Task: estimate the WC result for TiNbO4 in P-4m2.
Answer: net magnetization 0.1 μB/atom

Q: What does LDA give for low cristobalite (SiO$_{2}$) (P = 7.5 GPa)?
A: The electron effective mass m* is 0.47 mₑ.
In the lab, SiO2 (amorphous) shows an electron mass of 0.5 m_e (film, tunnelling effective mass, thermally grown thin oxide, Fowler-Nordheim tunnelling).

Task: estimate the PBEsol result for rock-salt SrSe (-2.4% strain applied along the [001] axis).
Answer: hole eff. mass (directional harmonic avg.) 0.420 mₑ, strain energy E$_{s}$ 6.275 meV per atom and uniaxial stress (tension positive) -2.894 GPa

Task: estimate the PBE result for wurtzite ZnTe.
Answer: volume per atom 29 Å^3/atom
When it is measured, the volume is 27.59 Å³/atom (diffraction).